Simulation summary

orthorhombic perovskite ZrSrO3 (Pnma), gap: G0W0 | the Bethe-Salpeter equation (on r²SCAN's bands, from G0W0's gap) | calculated excitation energy of the lowest bright exciton (using the G0W0 quasiparticle gap): 5.52 eV
monoclinic Na2S4O6·2H2O (C2) | DFT-r2SCAN | calculated density: 2.12 g/cc | formation energy with respect to competing phases: 40 meV per atom | atomization energy per atom: 3.85 eV atom⁻¹
orthorhombic InAu3Ba6 (Amm2) | DFT-r2SCAN | compression modulus: 22 GPa
FeSi-type CoSi | derived from the RPA on the volume (on r²SCAN's orbitals) | ρ_RPA: 6.58 g/cc; vs experiment: density = 6.65 g/cm³ (cubic)
monoclinic BaBePO4F (Cc) | DFT-r2SCAN | cell volume per atom: 12.4 Å³/atom; vs experiment: BaBePO4F (P1): volume = 12.49 Å³/atom (diffraction)
monoclinic PbK2F4 (P2_1/c) | DFT-r2SCAN | shear modulus of elasticity: 10 GPa | Young's modulus (Y): 27 GPa
(10-1) monoclinic ZrY2N3 surface (C2/m) | DFT-r2SCAN | electron work function: 1.65 eV
triclinic MgCl6 (P-1) | DFT-r2SCAN | shear modulus of elasticity: 6 GPa | Young's modulus (Y): 15 GPa